[r2SCAN0] RbLi4F5 (Cmmm): V/N = 10.8 Å^3/atom
[r2SCANh] MgZnP4 (Pc): theoretical lowest direct bandgap = 2.46 eV, ρ_calc = 2.78 g/cm^3
[r2SCAN] PbEu2SnTe4 (P4/mmm): V/N = 34.8 Å^3/atom
[r2SCAN+rVV10] 1T-SnSe2: V/N = 26.3 Å^3/atom [experiment: volume = 25.73 Å³/atom (diffraction)]